Calculated properties

At the MACE-MPA-0+D3(BJ) (machine-learned potential) level, AgZnHgI5 (P1) shows a volume of 38 Å³ per atom. At the DFT-r2SCAN level, Sc3S2 (R-3m) (+1.2% uniaxial strain along [0001]) shows a resistivity at 300 K of 88 μΩ cm. According to DFT-PBEsol, KSbTe2 (P4mm, #99) has a calculated smallest direct gap of 0.283 eV. At the BLYP level, Rb2MgSiTe4 (I-42m, #121) shows a mean electron mass of 0.55 electron masses. According to DFT-HSE06, In2TaAsO8 (Cmmm) has a volume of 12 Å³ per atom. According to WC, ZrNb5C6 (P4/mmm) has a calculated band gap of 0.0 eV. According to optB88-vdW, Cs2LiInF6 (P-3m1, #164) (remark: without LO-TO splitting) has a top optical phonon of 531 cm⁻¹. According to MS2, W2TiMoTe8 (P3m1, #156) (remark: doubtful: it includes the strain energy of another functional's geometry) has an energy of formation of -0.3 eV per atom. According to DFT-r2SCAN, BaHN (I4mm, #107) has a calculated band gap of 2.0 eV. Measurements on PtSi (Pnma) find a volume of 14.79 Å³/atom (diffraction). At the mBEEF level, orthorhombic PtSi (Pnma, #62) shows a volume of 15 Å³ per atom. According to DFT-r2SCAN, MgZn4SeTe4 (R3m, #160) (remark: without LO-TO splitting) has a top optical phonon of 295 cm⁻¹. At the DFT-PBEsol level, Zr2AuAg (P4/mmm, #123) shows a resistivity at 300 K of 23 μΩ cm. At the r2SCAN0+SOC level, Zn4SSe2Te (I-42m, #121) shows a calculated smallest direct gap of 3.254 eV. According to PET-OMAD-S (machine-learned potential), PtS-type PtO has a bulk modulus of 201 GPa. According to DFT-r2SCAN, ZnPt5 (C2/m) (remark: without LO-TO splitting) has a top optical phonon of 195 cm⁻¹. At the DFT-HSE06 level, wurtzite-stannite Cu2CdSiSe4 (+3% axial strain in the [010] direction) shows a longest distance from Se to its first shell of neighbours of 2.684 Å and a mean transverse strain of -0.859 %. According to DFT-r2SCAN, NbWMoFe (Imm2, #44) has a net moment of 0.4 μB per atom. At the DFT-HSE06 level, YCuMnGe2 (I-4m2, #119) shows a volume of 18 Å³ per atom. In experiments on unstrained CuGaO2 (rhombohedral delafossite, R-3m), the highest zone-centre phonon is 729 cm⁻¹ (Raman spectroscopy). According to DFT (LDA), delafossite CuGaO2 (+1.6% uniaxial deformation along [0001], cell otherwise fixed) (remark: without LO-TO splitting) has a top optical phonon of 700 cm⁻¹. At the MACE-MPA-0 (machine-learned potential) level, Sc2CuGa3 (P3m1) shows a bulk modulus of 79 GPa. At the DFT-PBEsol level, MoGe2C3 (P3m1, #156) shows a volume of 12 Å³ per atom. According to OFR2, Ge4S5Se3 (Pm) (remark: doubtful: the gap is so narrow that the bands may be crossed or inverted) has a calculated band gap of 0.1 eV. At the r2SCAN+SOC level, AlB3PNAs2 (Cm, #8) shows a density of states within about 0.4 eV of the Fermi level of 0.050 states/eV per atom. At the DFT-r2SCAN level, SnGe (P-3m1) (at 1 GPa) shows a resistivity times mean free path, ρλ (in the basal plane) of 43.96 10⁻¹⁶ Ω m² and a resistivity times mean free path, ρλ (along c) of 93.40 10⁻¹⁶ Ω m².